Computed values

formula	space group	case	method	remark	result	lab value
Cs3H2F	I4/mmm, tetragonal	-	evGW0@r2SCAN	doubtful: differences from other cells or methods may come from unequal k-meshes, smearings or other settings	calculated E_g (direct) 5.243 eV	-
Bi2WO6	C2/m	-3% biaxial strain in the (100) plane	hybrid DFT (HSE06)	-	calculated E_g (direct) 3.107 eV	-
C4H8N2O2Se	P-1	+1.5% uniaxial strain along [010]	HSE06+D3	-	calculated E_g (direct) 3.535 eV; harmonic mean of the directional hole effective masses 4.112 m0; longitudinal stress in uniaxial tension (+) or compression (−) 0.132 GPa	-
Zn4SSe3	Amm2, orthorhombic	-	AM05	-	calculated E_g (direct) 1.546 eV	-
monoclinic HfO2	-	-0.75% biaxial strain in the (001) plane	HSE06@PBE	-	calculated E_g (direct) 5.971 eV	unstrained HfO2 (monoclinic, P21/c): smallest direct gap 5.61 eV (powder, 300 K, diffuse reflectance)
Bi2Se3	P21/m, monoclinic	-	hybrid DFT (HSE06)	-	calculated E_g (direct) 1.556 eV; median optical transition energy E_med 3.341 eV	Bi2Se3 (layered, ambient-pressure phase, R-3m): band gap 0.16 eV (optical)
LuHf2NbO8	I-4m2, tetragonal	-	RS-DDH	-	calculated E_g (direct) 4.617 eV	-
Ca2WSeO8	P2/c	+1.5% uniaxial strain along [100]	N12-SX	-	calculated E_g (direct) 5.973 eV	-
CHN5O3	Cc, monoclinic	-2.4% uniaxial strain along [001], other dimensions held	HSE06+D3	-	calculated E_g (direct) 4.846 eV	-
pyrite PtP2	-	-	DFT (r2SCAN)	-	calculated E_g (direct) 1.748 eV	-
K4Li2AlGaP4	I222, orthorhombic	+1.5% biaxial strain in the (001) plane, other dimensions held	hybrid DFT (HSE06)	-	calculated E_g (direct) 2.520 eV; energy difference ΔE with respect to the unstrained lattice 2.293 meV/atom; direction-averaged in-plane stress σ_ip (positive for tension) 1.126 GPa	-
MgBeSi2As4	I-4, tetragonal	-	DFT (r2SCAN)	-	calculated E_g (direct) 1.476 eV	-
2H-CuAlO2	-	-	hybrid DFT (HSE06)	-	calculated E_g (direct) 3.980 eV	-
Cs2SnCl5Br	I4mm, tetragonal	-	hybrid DFT (HSE06)	-	calculated E_g (direct) 3.756 eV	-
C8H12P4	P-1, triclinic	at 3 GPa	HSE06+D3(BJ)	-	calculated E_g (direct) 2.751 eV; harmonic mean of the directional hole effective masses 1.084 m0	-
wurtzite-stannite Cu2ZnSiSe4	-	-	hybrid DFT (HSE06)	-	calculated E_g (direct) 1.722 eV	smallest direct gap 2.35 eV (wurtz-stannite, 300 K)
Y3AlO6	R3, rhombohedral	at 9 GPa	HSE06@PBE	-	calculated E_g (direct) 6.508 eV	-
Li2ZnBr2I2	P1, triclinic	+2% uniaxial strain along [010], other dimensions held	hybrid DFT (HSE06)	-	calculated E_g (direct) 4.542 eV; energy difference ΔE with respect to the unstrained lattice 0.724 meV/atom; longitudinal stress in uniaxial tension (+) or compression (−) 0.357 GPa	-
6H-SiC	P63mc, hexagonal	+1.8% shear strain between [11-20] and [1-100]	hybrid DFT (HSE06)	-	calculated E_g (direct) 4.102 eV; harmonic mean of the directional hole effective masses 0.659 m0; energy difference ΔE with respect to the unstrained lattice 2.141 meV/atom; τ_shear 3.712 GPa	unstrained SiC (6H, P63mc): hole mass 1 m_e (single overall value); unstrained SiC (cubic, F-43m): smallest direct gap 6.0 eV (300 K)
GaAsO4	P21/c, monoclinic	on the lattice of ScAsO4	DFT (r2SCAN)	-	calculated E_g (direct) 0.621 eV	-
LaCdPS	R-3m, rhombohedral	-	HSE12	-	calculated E_g (direct) 1.682 eV	-
SnZnSe2	-	2D sheet, +1.2% biaxial strain in its plane	DFT (PBEsol)	-	calculated E_g (direct) 1.347 eV	-
HfZrSi4C6	Cm	-	M06-SX	-	calculated E_g (direct) 1.309 eV	-
KInMo2O8	P-3m1	-	DFT (PBEsol)	-	calculated E_g (direct) 4.138 eV	-
InGaSTe	R3m, rhombohedral	-	HSE12	-	calculated E_g (direct) 1.605 eV	-
Li2MgHgN2	R3m, rhombohedral	-	hybrid DFT (HSE06)	-	calculated E_g (direct) 0.462 eV; harmonic mean of the directional hole effective masses 0.383 m0	-
In2GaAlSe4	I-4, tetragonal	on the lattice of In2GaAlS4	B1WC	-	calculated E_g (direct) 1.980 eV	-
In2Ga5P6Sb	R3m, rhombohedral	-	GW (G0W0 from r2SCAN)	-	calculated E_g (direct) 0.923 eV	-
MgTe	F-43m, cubic	at 1.5 GPa	B3PW91	-	calculated E_g (direct) 3.837 eV	MgTe (F-43m) at ambient pressure: band gap 3.5 eV (quoted in the Experimental column of Table 1)
Ca2UCdO6	Fm-3m	-	PBE0-1/3	-	calculated E_g (direct) 5.333 eV	-
LuCuO3	Pbcm, orthorhombic	+2.25% shear strain between [010] and [001]	DFT (PBEsol)	-	calculated E_g (direct) 0.955 eV	-
AlGaNb2O8	Cm, monoclinic	+1% uniaxial strain along [001], other dimensions held	GW (G0W0 from r2SCAN)	-	calculated E_g (direct) 5.812 eV	-